DFT results

Crystal & Space group & Theory & Remark & Result & expt. \\
\hline
chromium disulfide (CrS$_{2}$) & C2/m & r2SCAN+rVV10 & - & largest atom-resolved magnetic moment 2.76 Bohr magnetons; net magnetization 0.00 T; energy gain of the FM state over the most stable alternative spin configuration -10.1 meV per magnetic atom & - \\
SnGd$_{2}$O$_{2}$Cl$_{4}$ & P$\bar{3}$m1 & r2SCAN+rVV10 & - & largest atom-resolved magnetic moment 6.85 Bohr magnetons; net magnetization 0.00 T; energy gain of the FM state over the most stable alternative spin configuration -4 meV per magnetic atom & - \\
gamma-MnO2 & C2/m & DFT-HSE06 & - & largest atom-resolved magnetic moment 2.58 Bohr magnetons; net magnetization 0.41 T; energy gain of the FM state over the most stable alternative spin configuration -28 meV per magnetic atom & MnO2 (P42/mnm): ordered moment = 2.34 μB (for Mn) \\
PdLaCa$_{2}$ & Pnma & DFT-r2SCAN & - & largest atom-resolved magnetic moment 0.08 Bohr magnetons; net magnetization 0.04 T; abs(P(E$_{F}$)) 9 %; energy gain of the FM state over the most stable alternative spin configuration 8 meV per magnetic atom & - \\
IrRuSi$_{2}$ & P2$_{1}$ & DFT-r2SCAN & the magnetic order is undecided & largest atom-resolved magnetic moment 0.23 Bohr magnetons; net magnetization 0.00 T; abs(P(E$_{F}$)) 0.0 %; energy gain of the FM state over the most stable alternative spin configuration -1 meV per magnetic atom & - \\
IrCu$_{2}$O$_{3}$ & C2/m & DFT-r2SCAN & - & largest atom-resolved magnetic moment 0.74 Bohr magnetons; net magnetization 0.16 T; abs(P(E$_{F}$)) 87 %; energy gain of the FM state over the most stable alternative spin configuration 17 meV per magnetic atom & - \\
Os$_{4}$GdSb$_{12}$ & Im$\bar{3}$ & DFT-r2SCAN & the magnetic order is undecided & largest atom-resolved magnetic moment 7.09 Bohr magnetons; net magnetization 0.19 T; abs(P(E$_{F}$)) 26 % & - \\
FeCaAsH & P4/nmm & DFT-r2SCAN & - & largest atom-resolved magnetic moment 2.84 Bohr magnetons; net magnetization 0.00 T; energy gain of the FM state over the most stable alternative spin configuration -265 meV per magnetic atom & - \\